First-principles data

Crystal	Space group	Case	Theory	Remark	Result	measured
CdF7HfTl	Cmcm	-	PBE0	-	cell volume per atom 16.4 Å³/atom	-
Sm3SbO3	C2/m	(100) surface	HSE06, as a correction to r2SCAN+rVV10	4f levels left out	HSE06 depth of the valence band maximum below the vacuum level 2.88 eV; E_vac − E_C (HSE06) 1.80 eV	-
ZrTiC	F-43m	-	r²SCAN	-	formation energy from the elements -0.70 eV/atom	-
CuMg2Pd5	Pbam	(201) surface	RPBE	on (201), nearest to Pd	activation barrier E_a for dissociating gaseous H2 on the surface, calculated with the RPBE functional 0.04 eV	-
In5Na6Sb6Sn	P31m	(0001) surface	the study of adsorption in HSE06 (starting from r2SCAN's structures)	-	H adsorption energy (HSE06) -0.071 eV	-
LaAgTe2	P2/m	-	r2SCAN+rVV10	-	K_0 38 GPa	-
Pd2S3	Pmmn	(001) surface	r²SCAN	-	ΔE_O* (r2SCAN) 1.82 eV; adsorption energy of OH calculated with the r²SCAN functional 1.96 eV; E_ads(O) − E_ads(OH) (r²SCAN) -0.13 eV	-
In5Mg2Rh	P4/mmm	(001) surface	r²SCAN	-	specific surface energy 0.31 J/m²	-
Bi3Ca5O	I4/mcm	(101) surface	r²SCAN	-	specific surface energy 0.61 J/m²	-
PtTe	P4_2/m	-	r2SCAN+rVV10	-	modulus of rigidity 27 GPa; E 75 GPa	-
BiS3Sc	P2_1/m	(10-1) surface	r2SCAN+rVV10	on (10−1), with the saddle 0.26 eV below the gas	dissociative adsorption barrier of gas-phase H2S with the functional used in this calculation 0.00 eV	-
AlW3O8	P-1	neutral Al vacancy	r2SCAN+U	-	total magnetic moment change ΔM upon vacancy formation 3 μB	-
CaCu2Si2	I4/mmm	(102) surface	r²SCAN	-	specific surface energy 1.26 J/m²	-
Pd2PtBi	Pmma	-	r2SCAN+rVV10	-	formation energy from the elements -0.18 eV/atom	-
Zn2Ni3SbO8	R-3m	(01-12) surface	r²SCAN	-	ΔE_H* (r2SCAN) -1.23 eV	-
AlMgO4Sc	P2_1/m	(001) surface	r2SCAN+rVV10	-	specific surface energy 0.78 J/m²	-
Pd5Ta	Cmmm	-	r²SCAN	-	K_0 201 GPa	-
LuNiO3	Pnma	-	r2SCAN+rVV10	-	cell volume per atom 10.1 Å³/atom	LuNiO3 (P21/c): volume 10.31 Å³/atom (diffraction)
YCu2Si2	I4/mmm	-	r²SCAN	-	formation energy from the elements -0.63 eV/atom	-
CrGaO3	P2_1/m	-	r2SCAN+U+rVV10	-	theoretical direct band gap 2.82 eV	-
AgCuSiTe4Zn	I-4	(102) surface	r2SCAN+rVV10	about 0.4 eV less on a face of like energy	χ (semilocal DFT) 4.23 eV; ionization potential (semilocal DFT) 4.84 eV	-
CuLaO8W2	P-1	-	DD-RSH-CAM with spin-orbit coupling	-	theoretical energy band gap 4.36 eV	-
Ca2MnSi2O7	P-421m	-	HSE06	-	theoretical direct band gap 4.53 eV; mass density 3.16 g/cm³; energy relative to competing phases 36 meV per atom	-
GaO2Pb	R-3m	-	r²SCAN	-	total magnetic moment per atom 0.00 μB/atom	-
Ag8F28NbSc3Zn4	P1	-	r²SCAN	-	cell volume per atom 13.8 Å³/atom	-
Sr2NbO4	Cmce	-	r²SCAN	-	K_0 140 GPa	-
Sr6CaHf(BO3)6	R-3	-	HSE06	-	theoretical direct band gap 6.50 eV	-
CaMnC	P42/nnm	-	r2SCAN+rVV10	-	cell volume per atom 17.3 Å³/atom	-
FeO6Sr2U	P2_1/c	-	r2SCAN+U	-	total magnetic moment per atom 0.00 μB/atom	-
SrPdCu	Pnma	-	r²SCAN	-	formation energy from the elements -0.34 eV/atom	-
Ce5Hf2O12	C2/m	-	r²SCAN	-	theoretical energy band gap 0.00 eV	-
Be8CaCd7P32Sn16	P-4	(121) surface	r²SCAN	perhaps lowered by a distortion	specific surface energy 0.81 J/m²	-